Formula; Space group; System; Method; Remark; Calculated band gap [eV]; measured
Ni3Al5; C2/m, No. 12; +3% biaxial strain in the (001) plane; v2-sregTM; -; 0.00; -
Ca4CoNi3Ga8; Cm, No. 8; on the lattice of Ba4CoNi3Ga8; DFT-HSE06; -; 0.00; -
CoPd2PtTe6; R-3; at 1.5 GPa; DFT-HSE06; -; 0.00; -
zircon (ZrSiO4); -; +2% biaxial strain in the (110) plane; GLLB-SC; -; 8.01; unstrained ZrSiO4 (body-centred tetragonal, I41/amd): band gap 6.5 eV (approximate)
Ge4SeTe3; Pm, No. 6; -0.8% uniaxial strain along [100]; rev-vdW-DF2; -; 0.38; -
6H-SiC; P63mc; +1.8% shear strain between [11-20] and [1-100]; GFN1-xTB (tight binding); -; 2.18; unstrained SiC (6H, P63mc): band gap 2.86 eV (300 K)
Sc2Au2Ag3; C2/m, No. 12; -; DFT-PBEsol; -; 0.00; -
Cd2ZnSSe2; Cmc2_1, No. 36; -2.4% uniaxial strain along [100]; mBJ; -; 2.29; -
AlBN2; P-4m2, No. 115; -1.5% biaxial strain in the (110) plane; WC; -; 2.45; -
V6CrGe; Pm-3, No. 200; at 9 GPa; TPSS; -; 0.00; -
RuCu3Al3; R3m; +2% uniaxial strain along [11-20]; r2SCAN+SOC; -; 0.00; -
InP; P6_3/mmc, No. 194; -; DFT-HSE06; -; 0.00; InP (cubic (-43m), F-43m): band gap 1.35 eV
MnO; Cm, No. 8; at 2 GPa; DFT-HSE06; -; 1.92; MnO (Fm-3m) at ambient pressure: band gap 3.6 eV
SbF3; Ama2, No. 40; -; HSE06+D3; -; 5.63; optical gap 4.3 eV (UV-vis-NIR absorption edge)
Pt3Zn4; R-3m; -; HISS; -; 0.00; -
Nb3TeI7; P3m1, No. 156; +1.6% uniaxial strain along [11-20]; r2SCANh; -; 1.17; -
NaBaHgBi; F-43m, No. 216; -; B3LYP; -; 1.51; -
Ta2CrCu; P4/mmm, No. 123; -; HISS; -; 0.00; -
C6H20Cl2N2O10; C2/c, No. 15; at 1.5 GPa; r2SCAN+D3(BJ); -; 6.41; -
Fe5Ge3; I4/mcm; -; DFT-PBEsol; -; 0.00; -
Bi2O5; C2/c; -; DFT-r2SCAN; -; 0.00; -
NiAg8In5; Amm2, No. 38; -; DFT-PBEsol; -; 0.00; -
YbFCl; P4/nmm; at 3 GPa; Hartree-Fock; 4f levels left out; 14.78; -
PbGeSi; P-3m1, No. 164; +2.4% biaxial strain in the (0001) plane; DFT-r2SCAN; -; 0.00; -